DFT results

molybdenum gallium boride (Mo3Ga2B2) in Immm, #71 by PBEsol+DMFT -> calculated bandgap energy 0.00 eV
aluminum indium gallium phosphide (AlIn3Ga6P10) in P1, #1 by r²SCAN (remark: doubtful) -> effective mass of electrons 0.35 m_e
intermetallic SrAu3Ga in P4/nmm, #129 by PBEsol (remark: doubtful: two programs disagree under PBEsol) -> refractive index n (λ = 193 nm) 1.268
intermetallic Ta5WRu4 in P4/mmm, #123 by r²SCAN -> heat of formation -0.33 eV per atom
intermetallic NiFe in P4/nmm, #129 by PBEsol -> atomic volume 10.8 Å^3/atom [measured: NiFe (P4/mmm): volume = 11.49 Å³/atom (diffraction)]
rutile VO2, phosphorus at the vanadium position, sublattice concentration 1/8 by HSE06 -> total magnetic moment per cell 8 μB, highest spin moment of any atom 1.357 μB
niobium indium sulfide (NbInS2) in P-6m2, #187, (11-20) face, slab thickness = 9.8 Å by HSE12s (remark: doubtful: it includes the strain energy of another functional's geometry) -> surface energy per unit area 1.10 J m⁻²
intermetallic Ca3Cu3Zn8 in C2/m, #12, magnesium at the zinc position (5-fold site), sublattice concentration 1/16 by BEEF-vdW (remark: doubtful: it includes the strain energy of another functional's geometry) -> ΔE_sub 0.32 eV
uranium oxide (U3O8) in P-62m, #189, (10-10) face, slab thickness = 5.9 Å by HISS -> highest spin moment of any atom 0.863 μB
magnesium arsenide (MgAs2) in Pna2_1, #33 by MACE-MPA-0 (machine-learned potential) -> heat of formation -0.29 eV per atom
w-BAs by r²SCAN -> calculated bandgap energy 1.33 eV [measured: BAs (cubic (zinc blende), F-43m): band gap = 1.82 eV (single crystal, 300 K, UV-visible absorption)]
Cl4 K1 O1 Ru1 in C2/m, #12 by rev-vdW-DF2 (remark: doubtful: it relaxed to a cell whose proportions differ from the given one's by over 8%) -> net magnetic moment μ 0.13 μ_B/atom
ZrInSeS in R3m by OFR2 -> DOS within ~0.2 eV of EF 0.497 states/eV per atom, mean Fermi speed 4.405 10⁵ m/s
vanadium zinc aluminum carbide (V4ZnAlC2) in P-6m2, #187, (11-20) face, slab thickness = 4.3 Å by r²SCAN+D3(BJ) (remark: doubtful: it includes the strain energy of another functional's geometry) -> surface energy per unit area 3.06 J m⁻²
Cu1 S4 Sb1 Sn1 in Imma, #74, titanium at the tin position, sublattice concentration 1/4 by r²SCAN -> lattice constant a 7.445 angstrom, cell parameter along the b axis 7.558 angstrom, lattice constant c 10.63 angstrom, mean distance between the dopant and its 6 nearest neighbours 2.476 angstrom, change in average atomic volume -2.105 %
double perovskite Sr2AlTaO6 in Fm-3m, #225, chromium at the aluminum position, sublattice concentration 1/4 by HSE06 -> calculated maximum gap around the Fermi energy 4.388 eV, calculated HOMO-LUMO gap 4.388 eV, total magnetic moment per cell 3 μB, highest spin moment of any atom 2.780 μB
Pd3 Pt1 Se6 Te2 in P1, #1 by LDA (remark: doubtful: it includes the strain energy of another functional's geometry) -> PtPd3Te8–PtPd3Se8 mixing energy (C2/m endmembers as reference) 2.533 meV atom⁻¹
titanium aluminum nitride (Ti2AlN) in P6_3/mmc, #194, (10-10) face, slab thickness = 10.3 Å by r²SCAN -> WF 3.89 eV
rhombohedral CdSnO3, calcium at the cadmium position, sublattice concentration 1/8 by r²SCAN -> lattice constant a 5.477 angstrom, lattice constant c 15.07 angstrom, mean distance between the dopant and its 6 nearest neighbours 2.353 angstrom, change in average atomic volume 0.387 %
Sr5SnS6 in C2/m by HSE06 -> calculated bandgap energy 2.83 eV
copper iridium sulfide (CuIrS2) in P2_1/m, #11 by r²SCAN -> effective mass of electrons 0.37 m_e
cadmium mercury selenide (Cd3HgSe4) in Pmn2_1, #31, (110) face, slab thickness = 11.3 Å by vdW-DF2 -> IP 5.88 eV
intermetallic NbWMo2 in Immm, #71 by r²SCAN+SOC -> atomic volume 16.2 Å^3/atom
iridium silicide (Ir2Si) in Fm-3m, #225 by r²SCAN+SOC (remark: doubtful: it includes the strain energy of another functional's geometry) -> heat of formation -0.51 eV per atom